Calculated properties

[DFT (PBEsol)] Li2CrSe2 (lithium chromium selenide) in P-4m2: volume = 20.4 Å³ per atom
[DFT (PBEsol)] Hf2Nb2CN3 in Pm, (001)-plane biaxial strain: +0.75%: volume = 11.2 Å³ per atom
[PET-OMat-S+D3(BJ) (machine-learned potential)] In2GaAl3P2N4 in P1, (001)-plane biaxial strain: +3.6%: volume = 15.5 Å³ per atom
[PET-MAD-S 1.6 (machine-learned potential)] ZrO2 in P42/nmc: volume = 11.3 Å³ per atom [measured: volume 11.16 Å³/atom (diffraction)]